How well do first-principles methods describe Nb4O5 (P42/nmc)?

Lattice constant a. Calculations give 6.661 Å with DFT (r2SCAN). Measurements give 6.651 Å (diffraction).

Volume. Calculations give 11.78 Å³/atom with r2SCAN+rVV10, 12.28 Å³/atom with PET-OMat-S (machine-learned potential), 12.13 Å³/atom with BEEF-vdW, 11.87 Å³/atom with PET-MAD-S 1.6 (machine-learned potential), 11.86 Å³/atom with DFT (r2SCAN) and 11.65 Å³/atom with DFT-PBEsol. Experiment gives 11.83 Å³/atom (diffraction).

Lattice constant c. Calculations give 4.81 Å with DFT (r2SCAN). In the lab it is 4.814 Å (diffraction).